Simulation summary

HgGaTeI, Ge substituting for Ga in a sheet, 1-in-9 replacement / HSE06 / theoretical widest DOS gap near the Fermi level E<sub>F</sub>: 1.068 eV / maximum spin magnetic moment on a single atom: 0.142 μ_B
ZnGaNO in No. 29, Se substituting for N, 1-in-8 replacement / HSE06 / theoretical widest DOS gap near the Fermi level E<sub>F</sub>: 2.237 eV / theoretical E<sub>gap</sub> (HOMO-LUMO): 0.000 eV
Na<sub>2</sub>NiFeF<sub>7</sub> in No. 74 / HSEsol (remark: not the ground state) / theoretical widest DOS gap near the Fermi level E<sub>F</sub>: 3.180 eV / theoretical E<sub>gap</sub> (HOMO-LUMO): 3.180 eV / maximum spin magnetic moment on a single atom: 4.274 μ_B [lab value: ordered moment 5 μB (weberite, for Fe)]
HfSn3S7Se in R3m, Ga substituting for Sn, 1 in 12 / HSE06 / theoretical widest DOS gap near the Fermi level E<sub>F</sub>: 1.357 eV / theoretical E<sub>gap</sub> (HOMO-LUMO): 0.000 eV
YTa3N6 in P21/m, As substituting for N (site 6 of 6), 1 in 24 / DD-r2SCANH (remark: doubtful: the cells may differ in a second way, such as a distortion that only some of them made, so their differences needn't come from the stated change) / theoretical widest DOS gap near the Fermi level E<sub>F</sub>: 1.261 eV / theoretical E<sub>gap</sub> (HOMO-LUMO): 1.261 eV
silver thioaluminate in No. 156, Co substituting for Ag, 11.1% Co-doped / LDA (remark: doubtful) / theoretical widest DOS gap near the Fermi level E<sub>F</sub>: 0.365 eV [lab value: undoped AgAlS2 (I-42d): band gap 3.13 eV (single crystal, room-temperature gap)]
wolframite-type ScNbO4 in P2/c / GW (G0W0 from r2SCAN) / theoretical widest DOS gap near the Fermi level E<sub>F</sub>: 5.358 eV / theoretical E<sub>gap</sub> (HOMO-LUMO): 5.358 eV [lab value: band gap 4.8 eV (monoclinic wolframite-type, powder, UV-vis diffuse reflectance)]
Cd<sub>2</sub>Zn<sub>3</sub>O<sub>5</sub> in No. 44, Al substituting for Zn (site 1 of 2), 1-in-9 replacement / HSE06 / theoretical widest DOS gap near the Fermi level E<sub>F</sub>: 1.397 eV / theoretical E<sub>gap</sub> (HOMO-LUMO): 0.000 eV [lab value: Cd0.4Zn0.6O (alloy, wurtzite, P63mc): optical gap 2.95 eV (direct, electrodeposited polycrystalline film, optical transmission)]
Cs<sub>2</sub>KRhF<sub>6</sub> in No. 225, Na substituting for K, 1-in-4 replacement / EV93 / theoretical widest DOS gap near the Fermi level E<sub>F</sub>: 1.966 eV / theoretical E<sub>gap</sub> (HOMO-LUMO): 1.966 eV
WO3 in P-421m, Te substituting for W, 1 in 8 / LDA / theoretical widest DOS gap near the Fermi level E<sub>F</sub>: 1.572 eV / theoretical E<sub>gap</sub> (HOMO-LUMO): 1.572 eV [lab value: WO3 (P21/c): band gap 2.8 eV (n-type)]
Bi<sub>2</sub>O<sub>2</sub>BrI, 2D sheet / SOGGA / theoretical widest DOS gap near the Fermi level E<sub>F</sub>: 1.389 eV / theoretical E<sub>gap</sub> (HOMO-LUMO): 1.389 eV
Ga3BNP3 in Amm2 / MN12-SX / theoretical widest DOS gap near the Fermi level E<sub>F</sub>: 0.533 eV / theoretical E<sub>gap</sub> (HOMO-LUMO): 0.533 eV